Simulation summary

At the DFT-LDA level, vulcanite (CuTe) (space group Pmmn) shows a volume of 21.2 Å³/atom. When it is measured, the volume is 22.45 Å³/atom (diffraction).